DFT-PBE gives ZrOsSb (F-43m) a calculated band gap of 0.0 eV. DFT-PBE predicts that Gd3RbS5 (Cmcm, no. 63) has an atomic volume of 27 Å³ per atom. DFT-HSE06 predicts that I3SiTl (R3c, no. 161) has a calculated band gap of 1.4 eV. DFT-HSE06 predicts that Cl5CsSn2 (I4/mcm, no. 140) has a calculated band gap of 3.8 eV. r2SCAN+rVV10 gives Na2Se2 (P63/mmc) a calculated band gap of 0.8 eV. DFT-HSE06 predicts that ordered AgI0.8Br0.2 (Immm, no. 71) has a calculated band gap of 1.9 eV. DFT-PBE gives Ba2HN (R-3m, no. 166) a ρ of 4.96 g cm⁻³, an E_hull (compound itself excluded from the hull) of -12 meV atom⁻¹ and a cohesive energy per atom of 3.34 eV per atom. r2SCAN+rVV10 predicts that BeSnF4 (P4/n) has a calculated isolated monolayer bandgap of 5.93 eV. DFT-r2SCAN predicts that LiMn4N4 (I4/m, no. 87) has an atomic volume of 10 Å³ per atom. DFT (LDA) predicts that Pd2Ru (P-3m1, no. 164) has an atomic volume of 14 Å³ per atom. r2SCAN+rVV10 gives C7I2O3Sr2 (Amm2, no. 38) a ρ of 3.72 g cm⁻³ and a cohesive energy per atom of 6.19 eV per atom. DFT-r2SCAN predicts that Cr4P2Y (P4_2/mnm, no. 136) has a total magnetic moment per atom of 0.0 Bohr magnetons per atom. G0W0@r2SCAN gives LuHBr2 (P63/mmc) a calculated smallest vertical QP gap minus fundamental QP gap (G₀W₀ without e–h interaction) of 0.05 eV. DFT-r2SCAN predicts that CoFeSi (P3m1, no. 156) has a ρ of 7.40 g cm⁻³, an E_hull (compound itself excluded from the hull) of 25 meV atom⁻¹, a cohesive energy per atom of 5.05 eV per atom and a DOS at the Fermi level of 0.23 per eV per atom. DFT-r2SCAN gives B3Co2Fe (Pnma, no. 62) (remark: the magnetic order is undecided) a maximum local moment m_max of 1.56 Bohr magnetons, a μ_0M_s of 0.31 T, a magnitude of the spin polarization at the Fermi level of 46 % and a ferromagnetic stabilization energy relative to the lowest competing magnetic order of 2 meV per magnetic atom. DFT-r2SCAN predicts that PdRu2Sb3Ti3 (Imm2, no. 44) has a total magnetic moment per atom of 0.0 Bohr magnetons per atom. Experimentally, CsCoCl3 (P63/mmc) has a volume of 27.09 Å³/atom (diffraction). r2SCAN+U predicts that CsCoCl3 (P63/mmc) has an atomic volume of 28 Å³ per atom. DFT-PBE predicts that AlF6KMg (F-43m, no. 216) has a total magnetic moment per atom of 0.0 Bohr magnetons per atom. r2SCAN+rVV10 gives CsGaSe3 (P2_1/c, no. 14) an energy release (−ΔE) on reactive uptake of O2 of 4.40 eV per molecule and a gravimetric O2 uptake in the first step of 5.5 %. DFT-PBE gives Cs5GdS4 (P-42m, no. 111) a formation energy of -1.2 eV per atom. DFT-HSE06 predicts that MnRuBr6 (R3) has a HSE06 band gap of 0.99 eV. DFT-r2SCAN gives B10N2Ta2Ti5 (R-3m, no. 166) a formation energy of -1.2 eV per atom. As measured, FeHO2 (I4/m) has a density of 3.555 g/cm³ (akaganeite (β), calculated from X-ray cell). DFT-PBE gives akaganeite (FeHO2) (I4/m, no. 87) a ρ of 3.52 g cm⁻³, an E_hull (compound itself excluded from the hull) of 71 meV atom⁻¹ and a cohesive energy per atom of 4.48 eV per atom. DFT-r2SCAN predicts that B4Nb2Ni2Zr (Immm, no. 71) has a total magnetic moment per atom of 0.0 Bohr magnetons per atom.